Calculated properties

## HgF2 (space group P42/mnm)
GGA-PBEsol results
remark: doubtful; without LO-TO splitting
highest phonon wavenumber at q = 0 (without LO–TO splitting): 479 1/cm

## CaVO3 (space group Pm-3m), on the lattice of CaSnO3
r2SCAN meta-GGA results
D(E) averaged from about 0.2 eV below to about 0.2 eV above EF: 0.357 states/eV per atom
spin polarization near the Fermi level: 100 %
largest on-site spin moment: 1.091 μB

## TiV (space group Cmmm)
GGA-PBE results
N(EF): 2.162 states/eV per atom
mean carrier speed at the Fermi energy: 2.856 10⁵ m/s

## Ta2WMo2 (space group I4mm), -1.5% biaxial strain in the (001) plane
GGA-PBEsol results
lattice constant a: 3.131 Å
lattice parameter c: 16.17 Å
density: 15.45 g/cm3
⟨dNN⟩: 2.715 Å
min. W–1NN distance: 2.686 Å
longest center-to-vertex distance in the W coordination polyhedron: 3.289 Å

## MnFeCoNi (space group P4mm)
GGA-PBEsol results
calculated Eg: 0.00 eV

## Fe5B2P (space group I4/mcm), +4.5% biaxial strain in the (001) plane
LAK results
D(E) averaged from about 0.4 eV below to about 0.4 eV above EF: 0.513 states/eV per atom
spin polarization near the Fermi level: -50.47 %
largest on-site spin moment: 2.622 μB
experimental value: unstrained Fe5B2P (tetragonal, I4/mcm): ordered moment 1.73 μB (for Fe, magnetization)

## Ga2Al3As5 (space group I-4m2), +1.6% biaxial strain in the (001) plane, other dimensions held
GGA-PBE results
electron effective mass m*: 0.06 m_0

## NbMoSn2S8 (space group Pmm2), +2.25% biaxial strain in the (010) plane
PBE+D3(BJ) results
atomic volume: 21.1 Å³/atom

## HfSi5C5Sn (space group P3m1)
GGA-PBEsol results
atomic volume: 12.9 Å³/atom

## Pb3Si (space group P3m1)
r2SCAN meta-GGA results
enthalpy of formation: 0.39 eV atom⁻¹

## NiCoSi2 (space group P21), on the lattice of IrCoSi2
GGA-PBE results
D(E) averaged from about 0.2 eV below to about 0.2 eV above EF: 0.483 states/eV per atom

## SnGeSeTe (space group P4/mmm)
GGA-PBE results
remark: without LO-TO splitting
highest phonon wavenumber at q = 0 (without LO–TO splitting): 102 1/cm

## Ti (titanium) (space group I4/mmm)
PW91 results
D(E) averaged from about 0.4 eV below to about 0.4 eV above EF: 1.907 states/eV per atom

## Hf4S5Te3 (space group Cm)
AM05 results
remark: doubtful: it includes the strain energy of another functional's geometry
enthalpy of formation: -1.22 eV atom⁻¹

## La3YAl4O12 (space group Im-3m)
DFT-LDA results
remark: doubtful: it includes the strain energy of another functional's geometry
enthalpy of formation: -3.75 eV atom⁻¹

## MoSeTe (space group P-3m1)
GGA-PBE results
remark: doubtful: it includes the strain energy of another functional's geometry
enthalpy of formation: -0.44 eV atom⁻¹

## TaGe2 (tantalum digermanide) (space group I4/mmm)
GGA-PBE results
remark: doubtful: differences from other cells or methods may come from unequal k-meshes, smearings or other settings
minimum optical phonon frequency ω_min at the Γ point (imaginary modes negative): 157.2 1/cm

## PtPd2Ni3Si3 (space group Amm2)
MACE-MPA-0 (machine-learned potential) results
enthalpy of formation: -0.63 eV atom⁻¹

## Ba2TiPbO6 (space group P4mm)
MACE-MPA-0 (machine-learned potential) results
C44: 61.25 GPa
ν (Hill average): 0.262
polycrystalline P-wave velocity: 5.203 km s⁻¹
aggregate shear-wave velocity VS: 2.954 km s⁻¹
elastic-constant Debye temperature TD: 396.1 K

## cubic gallium arsenide, -4.5% uniaxial strain along [111]
PBE+D3(BJ) results
calculated direct gap Eg,dir: 0.346 eV
experimental value: unstrained GaAs (F-43m): band gap 1.43 eV (bulk)

## 2H-aluminum phosphide
r2SCAN meta-GGA results
calculated Eg: 2.31 eV
experimental value: AlP (F-43m): band gap 2.5 eV (4 K, excitonic edge of the indirect gap)

## LaSnAlTiO6 (space group F-43m)
GGA-PBEsol results
remark: doubtful
mh* (harmonic average over directions): 0.844 m_0

## RuAg (space group P4/mmm)
GGA-PBEsol results
remark: doubtful
largest on-site spin moment: 0.154 μB

## Sc2YN3 (space group I4/mmm), on the lattice of Sc2InN3
GGA-PBEsol results
D(E) averaged from about 0.2 eV below to about 0.2 eV above EF: 0.033 states/eV per atom